Simulation summary

monoclinic InAlGaP$_2$Sb in Cm; DFT-LDA (remark: doubtful: it includes the strain energy of another functional's geometry); formation energy -0.20 eV per atom
rhombohedral bismuth telluride; rVV10; formation energy -0.23 eV per atom; vs measured: formation enthalpy = -79.21 kJ/mol (powder, 298 K, EMF of concentration cells)
trigonal Nb$_3$C$_2$ in P$\bar{3}$m1; r²SCAN+SOC; formation energy -0.62 eV per atom
hexagonal AgTlTe in P$\bar{6}$m2; DFT (PBEsol); formation energy -0.13 eV per atom; vs measured: AgTlTe (Pnma): formation enthalpy = -62.8 kJ/mol (298 K, EMF)
monoclinic Mg$_6$TeS$_5$ in Cm; PBEsol+D3; formation energy -1.27 eV per atom
RhCu2 in I4/mmm; vdW-DF2; formation energy 0.05 eV per atom
MnCo2Sn in Fm-3m; DFT-LDA; formation energy -0.06 eV per atom; vs measured: formation enthalpy = -62.5 kJ/mol, or -0.162 eV per atom (give or take 0.029, at 298 K, by direct synthesis calorimetry)
K2Mg2SbBi in P4mm; r²SCAN+rVV10 (remark: doubtful: it includes the strain energy of another functional's geometry); formation energy -0.67 eV per atom
hexagonal TiOsP in P$\bar{6}$2m; HSE06 hybrid DFT (remark: doubtful: it includes the strain energy of another functional's geometry); formation energy -0.99 eV per atom
orthorhombic AlTaPt$_2$ in Pmm2; MS2 (remark: doubtful: it includes the strain energy of another functional's geometry); formation energy -0.73 eV per atom
GaBP2 in R3m; DFT-LDA; formation energy -0.14 eV per atom
tetragonal Pd$_3$FeCu$_2$ in P4/mmm; DFT-LDA; formation energy -0.06 eV per atom
monoclinic MgZnZrTiN$_4$ in P2/m; HSE06 hybrid DFT; formation energy -1.16 eV per atom
LuYInGa in P4mm; MACE-MPA-0 (machine-learned potential) (remark: doubtful: it relaxed to a cell whose proportions differ from the given one's by over 8%); formation energy -0.52 eV per atom
cubic perovskite barium stannate; vdW-DF-C09; formation energy -2.57 eV per atom
Co3NiCu2Sn2 in Fmmm; MACE-MPA-0 (machine-learned potential); formation energy 0.06 eV per atom
tetragonal HgSe (mercury selenide) in P4$_2$/mnm; r2SCAN meta-GGA; formation energy -0.22 eV per atom; vs measured: HgSe (α, F-43m): formation enthalpy = -57.011 kJ/mol (298 K)
monoclinic TaNb$_2$N$_3$ in Cm; BEEF-vdW; formation energy -1.09 eV per atom
tetragonal W$_2$IrCo in I4/mmm; SCAN (remark: doubtful: it includes the strain energy of another functional's geometry); formation energy -0.11 eV per atom
monoclinic K$_2$LiF$_3$ in C2/c; PET-MAD-S 1.6 (machine-learned potential); formation energy -2.92 eV per atom
orthorhombic Cs$_2$Na$_2$TiTe$_4$ in C222; AM05 (remark: doubtful: it includes the strain energy of another functional's geometry); formation energy -0.90 eV per atom
cubic ScLaInSn in F$\bar{4}$3m; HSE06 hybrid DFT; formation energy -0.54 eV per atom
triclinic Al$_2$SeSI$_2$ in P$\bar{1}$; DFT-LDA (remark: doubtful: it relaxed to a cell whose proportions differ from the given one's by over 8%); formation energy -1.03 eV per atom
orthorhombic KBeBr$_3$ in Cmc2$_1$; r2SCAN meta-GGA; formation energy -1.61 eV per atom
hexagonal TaNi$_2$ in P6/mmm; DFT-LDA; formation energy -0.20 eV per atom
AuAgCuZn in F-43m; PET-OMat-S (machine-learned potential); formation energy -0.09 eV per atom
orthorhombic MgTaAu$_2$ in Pmmm; r2SCAN meta-GGA; formation energy -0.27 eV per atom
tetragonal Pt$_5$InGe in P4/mmm; PET-MAD-S 1.6 (machine-learned potential); formation energy -0.45 eV per atom
monoclinic Sc$_3$SbS$_3$ in Cm; r2SCAN meta-GGA; formation energy -1.51 eV per atom
In4GaAs3Sb2 in Cm; optPBE-vdW (remark: doubtful: it includes the strain energy of another functional's geometry); formation energy -0.15 eV per atom
In3Ga2N5 in R3m; SG4 (remark: doubtful: it includes the strain energy of another functional's geometry); formation energy -0.10 eV per atom
rhombohedral V$_3$Co$_4$Zn in R$\bar{3}$m; r2SCAN meta-GGA; formation energy -0.15 eV per atom